Simulation summary

We ran r2SCAN meta-GGA on Nb2TaV2Al in C2/m and found that its electronic density of states near the Fermi level (within about 0.2 eV) is 0.919 states/eV per atom.

We ran DFT-LDA on YCrFeCoC in Pmmm (-4.5% biaxial strain in the (001) plane) and found that its electronic density of states near the Fermi level (within about 0.2 eV) is 0.952 states/eV per atom and its largest on-site spin moment is 0.000 μ_B.

When Mg4In3Ge in P4/mmm is calculated with r2SCAN meta-GGA (remark: doubtful), the electronic density of states near the Fermi level (within about 0.2 eV) is 0.361 states/eV per atom.

When aluminum gold boride (AlAuB<sub>4</sub>) in P6/mmm is calculated with WC+SOC, the electronic density of states near the Fermi level (within about 0.2 eV) is 0.150 states/eV per atom.

We ran r2SCAN+rVV10 on Ba2FeTaO6 in P4/mmm (remark: not the ground state) and found that its electronic density of states near the Fermi level (within about 0.2 eV) is 0.153 states/eV per atom, its spin polarisation near the Fermi level is -71.00 % and its largest on-site spin moment is 3.978 μ_B.

We ran DFT-LDA on silver tin antimonide (AgSn<sub>2</sub>Sb) in R-3m and found that its electronic density of states near the Fermi level (within about 0.2 eV) is 0.430 states/eV per atom and its mean Fermi velocity ⟨v<sub>F</sub>⟩ is 9.454 10⁵ m/s.

We ran rVV10 on SiTe<sub>2</sub> in P6<sub>3</sub>/mmc (remark: doubtful) and found that its electronic density of states near the Fermi level (within about 0.2 eV) is 0.610 states/eV per atom.

When Hf2VWC4 in C2/m (on the lattice of Hf2NbWC4) is calculated with LDA (VWN), the electronic density of states near the Fermi level (within about 0.2 eV) is 0.395 states/eV per atom.

We ran SG4 on ordered Hf<sub>1.5</sub>Ti<sub>0.5</sub>Pt<sub>3</sub> in Amm2 and found that its electronic density of states near the Fermi level (within about 0.2 eV) is 0.504 states/eV per atom.

When CoCuAl in I4mm (+1.5% uniaxial strain along [100]) is calculated with HSE06 hybrid DFT, the electronic density of states near the Fermi level (within about 0.2 eV) is 0.268 states/eV per atom and the mean Fermi velocity ⟨v<sub>F</sub>⟩ is 7.423 10⁵ m/s.

We ran HSE06 hybrid DFT on TaAsTe in P4/nmm (on the lattice of TaAsSe) and found that its electronic density of states near the Fermi level (within about 0.2 eV) is 0.501 states/eV per atom.

We ran optPBE-vdW on calcium cobalt phosphide (CaCo<sub>2</sub>P<sub>2</sub>) in I4/mmm and found that its electronic density of states near the Fermi level (within about 0.2 eV) is 0.554 states/eV per atom, its spin polarisation near the Fermi level is 26.95 %, its largest on-site spin moment is 0.566 μ_B, its E<sub>MAE</sub> (easy axis > 0) is -0.015 meV/atom, its MCA energy density (+ easy axis, − easy plane) is -0.167 MJ/m³ and its orbital contribution to the magnetic moment of the most magnetic element is 0.026 μ_B. As measured, it has an ordered moment of 0.32 μB (collapsed tetragonal, powder, for Co, neutron diffraction).

When RbTiBr3 in P63/mmc is calculated with DFT-LDA, the electronic density of states near the Fermi level (within about 0.2 eV) is 0.559 states/eV per atom, the spin polarisation near the Fermi level is 74.48 % and the largest on-site spin moment is 1.087 μ_B.

We ran optPBE-vdW on scandium oxide (Sc<sub>4</sub>O) in Cmce and found that its electronic density of states near the Fermi level (within about 0.2 eV) is 1.685 states/eV per atom.

When Mn6WFe in Amm2 is calculated with BEEF-vdW (remark: doubtful), the electronic density of states near the Fermi level (within about 0.2 eV) is 1.273 states/eV per atom, the spin polarisation near the Fermi level is -5.78 % and the largest on-site spin moment is 2.064 μ_B.

When SrPd2SnP in I4mm (on the lattice of SrPd2GeP) is calculated with r2SCAN meta-GGA, the electronic density of states near the Fermi level (within about 0.2 eV) is 0.360 states/eV per atom.

We ran TPSS on intermetallic Mg<sub>4</sub>Ag<sub>3</sub> in I4/mmm and found that its electronic density of states near the Fermi level (within about 0.2 eV) is 0.275 states/eV per atom.

When In2GaPBi2 in I-4m2 is calculated with r2SCAN meta-GGA, the electronic density of states near the Fermi level (within about 0.2 eV) is 0.041 states/eV per atom.

When nickel sulfide (NiS<sub>2</sub>) in P6<sub>3</sub>mc (-3.6% uniaxial strain along [11-20], other dimensions held) is calculated with HSE06+D3(BJ), the electronic density of states near the Fermi level (within about 0.2 eV) is 0.190 states/eV per atom.

We ran OFR2 on Ti5MoCo4 in P4/mmm and found that its electronic density of states near the Fermi level (within about 0.2 eV) is 1.022 states/eV per atom.

When titanium silver germanide (TiAgGe<sub>2</sub>) in P4/nmm (on the lattice of HfAgGe2) is calculated with HSE06 hybrid DFT, the electronic density of states near the Fermi level (within about 0.2 eV) is 0.467 states/eV per atom, the modulus of rigidity (Hill average) is 43.73 GPa, the VRH Young's modulus is 110.8 GPa, the c<sub>11</sub> is 134.0 GPa, the c<sub>12</sub> is 76.46 GPa and the c<sub>13</sub> is 47.04 GPa.

When intermetallic ScMnPt<sub>2</sub> in P4/mmm (-3.6% biaxial strain in the (001) plane, other dimensions held) is calculated with WC, the electronic density of states near the Fermi level (within about 0.2 eV) is 0.514 states/eV per atom, the mean Fermi velocity ⟨v<sub>F</sub>⟩ is 4.032 10⁵ m/s, the spin polarisation near the Fermi level is -52.94 %, the largest on-site spin moment is 3.303 μ_B, the orbital contribution to the magnetic moment of the most magnetic element is 0.052 μ_B and the E(ε) − E(0) is 54.81 meV/atom.

We ran r2SCAN meta-GGA on intermetallic FeCo<sub>5</sub>Ga<sub>2</sub> in I4/mmm (-1% uniaxial strain along [100]) and found that its electronic density of states near the Fermi level (within about 0.2 eV) is 0.519 states/eV per atom, its spin polarisation near the Fermi level is -39.00 % and its largest on-site spin moment is 3.007 μ_B.

When cubic Laves phase HfW<sub>2</sub> is calculated with GGA-PBEsol, the electronic density of states near the Fermi level (within about 0.2 eV) is 0.416 states/eV per atom, the modulus of rigidity (Hill average) is 99.51 GPa, the VRH Young's modulus is 261.7 GPa, the c<sub>11</sub> is 351.7 GPa, the c<sub>12</sub> is 178.2 GPa and the c<sub>44</sub> is 109.1 GPa.

We ran GGA-PBEsol on tungsten platinum telluride (WPtTe<sub>4</sub>) in P2/m (remark: doubtful: the average over energy may be far from the value at the Fermi level itself, and can even change the other way) and found that its electronic density of states near the Fermi level (within about 0.2 eV) is 0.574 states/eV per atom.

We ran HSE06 hybrid DFT on InAlPSb in Pmmm (on the lattice of InGaPSb) and found that its electronic density of states near the Fermi level (within about 0.2 eV) is 0.399 states/eV per atom.

When intermetallic Au<sub>2</sub>Pb<sub>3</sub> in P6<sub>3</sub>/mmc (-0.5% biaxial strain in the (0001) plane) is calculated with MS-PBEl, the electronic density of states near the Fermi level (within about 0.2 eV) is 0.480 states/eV per atom.

We ran GGA-PBEsol on gallium telluride (Ga<sub>3</sub>Te<sub>4</sub>) in C2/m and found that its electronic density of states near the Fermi level (within about 0.2 eV) is 0.235 states/eV per atom.

We ran HISS on intermetallic PuIn<sub>2</sub> in Fd-3m (remark: doubtful: the average over energy may be far from the value at the Fermi level itself, and can even change the other way) and found that its electronic density of states near the Fermi level (within about 0.2 eV) is 1.307 states/eV per atom.

We ran r2SCAN meta-GGA on intermetallic Rh<sub>5</sub>Au in P4/mmm and found that its electronic density of states near the Fermi level (within about 0.2 eV) is 1.309 states/eV per atom.

We ran DFT-LDA on Mo4Ir3Ni3 in P3m1 and found that its electronic density of states near the Fermi level (within about 0.2 eV) is 1.262 states/eV per atom, its spin polarisation near the Fermi level is -0.89 % and its largest on-site spin moment is 0.081 μ_B.

We ran MS2 on AlB2-type B<sub>2</sub>Ta (+2.4% uniaxial strain along [11-20]) and found that its electronic density of states near the Fermi level (within about 0.2 eV) is 0.328 states/eV per atom, its mean Fermi velocity ⟨v<sub>F</sub>⟩ is 8.841 10⁵ m/s, its E(ε) − E(0) is 8.603 meV/atom and its σ<sub>uniaxial</sub> (tensile > 0) is 12.10 GPa.